Calculations on monohydrocalcite (CaCO3·H2O) with r2SCAN+rVV10 yield a bulk/shear modulus ratio of 1.76, a longitudinal sound velocity of 6.37 km s⁻¹, a transverse sound velocity of 3.62 km s⁻¹, a mean sound velocity v_m of 4.03 km s⁻¹, a Debye temperature (Θ_D) of 561 K and a lower limit of lattice thermal conductivity of 1.7 W/(m K). With r2SCAN, we obtain for Cs2CrTe3O12 (space group R-3m, No. 166) a magnitude of the spin contribution to the chromium magnetic moment in the presence of SOC of 1.64 μ_B. Calculations on Ca3BiN (space group P6_3/mmc, No. 194) with r2SCAN+rVV10 yield a mean atomic volume of 25 Å³/atom. As measured, Ca3BiN (Pm-3m) has a volume of 23.36 Å³/atom (diffraction). Calculations on La2(CN2)3 (space group C2/m) with r2SCAN yield an effective electron mass at 3° to the ab-plane normal of 0.44 m₀, an electron effective mass m_e* along the b direction of 1.8 m₀ and a m_e* at 3° from a of 2.9 m₀. With r2SCAN+U, we obtain for CsCuGaF6 (space group Imma, No. 74) a largest sphere-integrated spin magnetisation of 0.82 μ_B, a mean spin splitting ⟨ΔE_s⟩ of the filled bands (topmost 1 eV) of 0.027 eV, an average spin splitting in the lowest 1 eV of unoccupied states of 0.012 eV and a relative energy of the lowest-lying non-altermagnetic spin structure (lowest altermagnet taken as zero) of 0.0 meV per magnetic atom. With r2SCAN, we obtain for W3NiP4 (space group Pm, No. 6) a B_0 of 205 GPa. With r2SCAN+U shifted to the HSE06 gap, we obtain for K2MnO4 (space group Pnma, No. 62) a long-wavelength limit of the optical refractive index n_∞ of 1.87, an ε_∞ of 3.51, a RI at 589 nm of 2.04, a long-wavelength birefringence of 0.044, a birefringence value (Δn) at λ = 589 nm of 0.062 and a direct optical absorption onset E_onset at 1 μm⁻¹ of 1.95 eV. Calculations on BaAg2SiSe3S (space group Cm) with HSE06 yield a calculated smallest direct band-gap energy E_g,dir of 2.02 eV and a calculated electronic band gap E_g with SOC included of 1.40 eV. Calculations on LaMgSi (space group P4/nmm) with r2SCAN yield a formation energy of -0.6 eV per atom. With r2SCAN, we obtain for Li2CuSn (space group F-43m) an ε_1 at 633 nm of -4.7 and a dielectric loss factor ε″ at 633 nm wavelength of 1.2. Calculations on SrBiO3 (space group P21/c) with r2SCAN yield an electron band mass of 0.39 m₀. Calculations on Au6GeBi2 (space group P-3m1, No. 164) with r2SCAN yield a PDOS(E_F) of gold 5d orbitals per eV per atom of Au of 0.088, a PDOS(E_F) of germanium 4s orbitals per eV per atom of Ge of 0.13, a PDOS(E_F) of germanium 4p orbitals per eV per atom of Ge of 0.42, a PDOS(E_F) of bismuth 6s orbitals per eV per atom of Bi of 0.011 and a PDOS(E_F) of bismuth 6p orbitals per eV per atom of Bi of 0.50. Calculations on C15H17NO (space group P21) with r2SCAN+rVV10 shifted to the HSE06 gap yield a refractive index n along [010] at λ = 589 nm of 1.66, a 589 nm index of refraction with vibration direction nearly normal to (001) of 1.73 and a 589 nm refractive index along an indicatrix axis inclined at 6° to a of 1.80. With r2SCAN, we obtain for La6Ir3Ag (space group P21/m) a calculated electronic band gap E_g with SOC included of 0.00 eV. Calculations on Zr6FeAg2 (space group P-62m, No. 189) with r2SCAN yield an elastic stiffness constant C11 of 143 GPa, an elastic stiffness constant C12 of 83.7 GPa, an elastic stiffness constant C13 of 83.3 GPa, an elastic stiffness constant C33 of 138 GPa and an elastic stiffness constant C44 of 28.6 GPa. With r2SCAN, we obtain for Nb3Co8Zn (space group R3m, No. 160) a mean atomic volume of 13 Å³/atom. Calculations on Sc12MgAl3 (space group P4/mmm) with r2SCAN yield a number of interstitial electrons per formula unit of 0.84. Calculations on NdIr2B2 (space group Fddd) with r2SCAN yield a wavelength at the reflectance minimum of 700 nm and a R_min at the reflectivity dip of 35 %. With r2SCAN, we obtain for SrMg4Ir (space group Pmma, No. 51) a hyperbolic window width of 0.00 eV and an interband ε_2 averaged over 800–2500 nm of 42. With r2SCAN + spin-orbit coupling, we obtain for MnFeCoGe (space group F-43m) a local orbital moment on Mn for spin quantisation along the a axis of 0.014 μ_B, a local orbital moment on Fe for spin quantisation along the a axis of -0.026 μ_B and a local orbital moment on Co for spin quantisation along the a axis of 0.020 μ_B. With r2SCAN, we obtain for KBiO2 (space group C2/c, No. 15) an average net Bader charge per K atom of 0.84 e, an average net Bader charge per Bi atom of 1.71 e and an average net Bader charge per O atom of -1.27 e. Calculations on KCu2Mg2V3O12 (space group C2/c, No. 15) with r2SCAN yield a net spin moment of 0.0 μ_B/atom. With r2SCAN, we obtain for Sc2PtSi2 (space group Immm, No. 71) an ε_1 at 633 nm of -0.37 and a dielectric loss factor ε″ at 633 nm wavelength of 14. With r2SCAN, we obtain for Nb12Ga3Sn (space group Pmmm, No. 47) a calculated electronic band gap E_g with SOC included of 0.00 eV.